DFT results

PbCdI4 in P2/m, sheet, 2 layers | PBE+D3(BJ) | ionization potential: 6.09 eV
magnesium oxide, thin film exposing the (110) face, about 10 Å thick, with Zn for the outermost Mg | PBE | CBM depth below vacuum: 4.44 eV
Sc2Te3 in R-3m | MACE-MPA-0+D3(BJ) (machine-learned potential) | formation energy from the elements: -1.17 eV per atom
Cl6CsSnTl in F-43m | WC | electron effective mass: 0.49 m_0
N2NbTa in Imm2, (100) face, 7.3 Å film | WC | work function: 3.90 eV
MoO6W in Cmm2 | PBEsol | calculated largest spacing between adjacent energy levels near the Fermi level: 1.040 eV | calculated gap between the highest occupied and lowest unoccupied levels: 1.040 eV
AlF3 in Pm-3m, neutral F vacancy, 32-atom cell, F-rich | PBEsol | E_f: 6.88 eV
wurtzite aluminum arsenide in P6_3mc | PBE | calculated band gap: 1.68 eV [measured: AlAs (F-43m): band gap 2.23 eV (4 K)]
GeO8SiSn2 in C2/m, neutral Si antisite on the Sn site, 36-atom cell, from the pure elements | PBE+D3 | E_f: -2.86 eV
boron nitride in Fmm2, atomically thin sheet, 2 layers | HSE06@PBE | calculated band gap: 5.40 eV [measured: BN (hexagonal, P63/mmc): band gap 5.9 eV (monolayer, 298 K, approximate value)]
Rh3Te4 in C2/m, (001) face, 11.9 Å film | PBE | work function: 4.69 eV
C3Hf2NTi2 in R-3m, P dopant on a C site (next to 6 Hf), 16.7% P | PBEsol | electronic density of states near the Fermi level (within about 0.4 eV): 0.281 states/eV per atom
IrPtGe2 in Pmn21, (100) surface, 9.1 Å film | PBE (remark: doubtful: it includes the strain energy of another functional's geometry) | E_surf: 1.53 J/m²
Cd6Te4SSe in Cm | PBEsol | mean atomic volume: 31.5 A^3/atom
MoS3SeW in Cm | r2SCAN+D3(BJ) | average spacing between adjacent layers: 6.268 Å
YAlO3, (11-20) film, about 8 Å thick (on the ordered crystal's own axes), with Se for the outermost O | PBE | CBM depth below vacuum: 4.27 eV
BiSbBr6 in C2, sheet, 1 layer | HSE06+D3(BJ) | calculated minimum direct band gap: 3.394 eV
Cl2I4K2Re in I4/mmm | r²SCAN (remark: doubtful: it includes the strain energy of another functional's geometry) | formation energy from the elements: -1.14 eV per atom
zinc-blende ZnS in F-43m, Cu substituting for Zn, 6.25% Cu | r2SCAN+rVV10 (remark: doubtful: a missing or small moment may come from starting with too little spin, or none) | calculated largest spacing between adjacent energy levels near the Fermi level: 2.449 eV [measured: undoped ZnS (sphalerite, F-43m): band gap 3.7 eV (0 K)]
hcp Ag in P63/mmc | PBEsol | a: 2.871 Å | c: 4.679 Å [measured: a = 2.93, c = 4.79 Å (diffraction)]
NiPtSi2 in P4mm | PBEsol | electronic density of states near the Fermi level (within about 0.2 eV): 0.258 states/eV per atom
Th2S3-type titanium(III) oxide, (001) face, 16.4 Å film | PBE | E_surf: 1.77 J/m²
Hf2S5SeZr in Cm, atomically thin sheet, 1 layer | PBE+D3(BJ) | formation energy from the elements: -1.53 eV per atom
SSe5Sn2Zr in P3m1, Bi dopant on a Sn site (site 2 of 2), 1 in 8 | PBE+D3(BJ) | ΔE_sub: 0.93 eV